Computed values

When YVO4 (I41/amd) is measured, the band gap is 3.78 eV (optical absorption). At the DFT-LDA level, wakefieldite (yttrium vanadate) shows a calculated min. direct gap of 2.708 eV.
At the PET-MAD-S 1.6 (machine-learned potential) level, TaNbRu2 in I4/mmm (remark: doubtful: it relaxed to a cell whose proportions differ from the given one's by over 8%; without LO-TO splitting) shows a maximum zone-center phonon frequency (no LO-TO splitting) of 195 cm-1.
According to DFT (PBEsol), Hf3TiN4 in Pm-3m has a Poisson's ratio (Hill) of 0.244, an isotropic aggregate VP of 6.609 km s⁻¹, an isotropic aggregate VS of 3.845 km s⁻¹ and a θD from the mean sound velocity of 572.6 K.
At the PBE0@PBE level, GaAlS3 in Cc (-1.5% isotropic strain within the (001) plane) shows a calculated energy band gap of 4.11 eV.
Experimentally, BiFeO3 (perovskite) has a saturation moment per atom of 0.01 μB (in a saturating field, 5 K, weak ferromagnetism of canted antiferromagnet, epitaxial film, SQUID magnetometry). According to DFT (PBE), rhombohedral bismuth iron oxide in R3c (pressurized to 2 GPa) has a net spin moment of 0.00 μB per atom.
At the GFN1-xTB (tight binding) level, Al5P3As2 in R3m (remark: without LO-TO splitting) shows a maximum zone-center phonon frequency (no LO-TO splitting) of 426 cm-1.
According to r²SCAN+D4, InGaCuO4 in R3m (-0.75% strain applied along the [11-20] axis) has a near-Fermi-level density of states (DOS, window half-width ≈ 0.2 eV) of 0.175 states/eV per atom, a spin polarization near the Fermi level of -95.54 % and a largest atomic spin magnetic moment of 0.672 μ_B.
Measurements on unstrained WS2 (P63/mmc) find a highest zone-centre phonon of 438.3 cm⁻¹ (powder, 300 K, infrared reflectance). According to PBE+D3(BJ), 3R-tungsten(IV) sulfide (+3.6% [1-100]/[0001] shear strain) (remark: without LO-TO splitting) has a maximum zone-center phonon frequency (no LO-TO splitting) of 433 cm-1.
According to PET-OMat-S (machine-learned potential), PbCaFeTaO6 in F-43m (pressurized to 3 GPa) has a V/N of 12.2 A^3/atom.
According to DFT (PBE), Mn2FeGe in Ama2 (-3% strain applied along the [001] axis) has a longest Mn bond length in the first coordination shell of 2.670 angstrom and an average Poisson strain of 0.836 %.
At the DFT (PBE) level, Nb4ZnPbC2 in P-6m2 shows a mass per unit volume of 8.873 g/cm3, a mean nearest-neighbour (NN) spacing of 2.385 angstrom, a cell parameter a of 3.214 angstrom, a c lattice constant of 13.97 angstrom and a mean Nb-site bond distance (CN = 3) of 2.189 angstrom.
At the DFT (PBE) level, CoIrAl2 in P4/mmm shows a heat of formation of -0.76 eV per atom.
According to TPSS, wurtzite-derived magnesium germanium nitride (-2.25% (001) biaxial strain, out-of-plane dimension fixed) has a directional harmonic mean hole mass ⟨1/mh*⟩⁻¹ of 0.620 mₑ.
At the vdW-DF level, LaNiInGa in Cmmm shows a V/N of 23.2 A^3/atom.
According to MACE-MPA-0 (machine-learned potential), Ni2PtPd in Pmmm has a lowest optical phonon frequency at Γ (imaginary shown as negative) of 91.03 cm-1.
According to HSEsol, KLiTaNbO6 in R3 has a calculated energy band gap of 4.15 eV.
At the GFN1-xTB (tight binding) level, SnBi4Te7 in P-3m1 (+3.6% isotropic strain within the (0001) plane) shows an E(ε) − E(0) of 12.29 meV/atom and an avg. in-plane stress (+ = tension) of 1.889 GPa.
At the DFT-LDA level, BaVSe3 in P63/mmc (spins alternating (0001) planes) shows a near-Fermi-level density of states (DOS, window half-width ≈ 0.2 eV) of 0.906 states/eV per atom and a largest atomic spin magnetic moment of 0.645 μ_B.
At the PBE0@PBE level, ZnCd2WN4 in Pc shows a calculated energy band gap of 3.22 eV.
Experiment gives HfC (Fm-3m) a bulk modulus of 241 GPa (298 K). At the DFT (PBE) level, HfC in P63/mmc (started as wurtzite) shows a bulk modulus B0 of 188 GPa.
At the GFN1-xTB (tight binding) level, B8N7P in Pm (-0.8% strain applied along the [010] axis) shows a V/N of 6.6 A^3/atom.
According to PBE+U, Na2Fe2B2O7 in P-31c has a net spin moment of 0.00 μB per atom.
According to HSE06@PBE, BaSrHf2O6 in P4/mmm (P4/mmm site ordering, fraction of unlike pairs = 33%) has a calculated energy band gap of 5.39 eV.
At the DFT (PBEsol) level, RhCoAl4 in P4/mmm shows a lowest optical phonon frequency at Γ (imaginary shown as negative) of 150.3 cm-1.
At the DFT (PBE) level, Mg2ZnO3 in Immm (+2% isotropic strain within the (010) plane) shows an E(ε) − E(0) of 5.722 meV/atom and an avg. in-plane stress (+ = tension) of 4.671 GPa.
At the PBE+U level, CsNa7Co2O6 in C2/m shows a heat of formation of -1.49 eV per atom.
At the DFT (PBEsol) level, a sheet of indium(II) telluride shows an average in-plane Young's modulus Y2D of 42.15 N/m.
Experimentally, Zr2N2S (P63/mmc) has an optical gap of 2.9 eV (film, nanostructure, 99 nm, ellipsometry). According to DFT (PBEsol), Zr2N2S in P63/mmc (+3% strain applied along the [1-100] axis) has a calculated energy band gap of 0.56 eV.
According to PBE+D3(BJ), PdNiTe4 in P2/m (+0.75% [010]/[100] shear strain) has a mean nearest-neighbour (NN) spacing of 2.606 angstrom, a shortest center-to-vertex distance in the Te coordination polyhedron of 2.582 angstrom and a longest Te bond length in the first coordination shell of 2.699 angstrom.
According to DFT (PBEsol), SnGe in P2/c has a near-Fermi-level density of states (DOS, window half-width ≈ 0.2 eV) of 0.416 states/eV per atom and a mean Fermi speed of 10.77 10⁵ m/s.
According to mBJ, HfSnGe2O8 in I-4 has a CBM effective mass of 0.39 mₑ.
According to revPBE, NiCu2O4 in I41/a (remark: doubtful: it includes the strain energy of another functional's geometry) has a heat of formation of -0.35 eV per atom.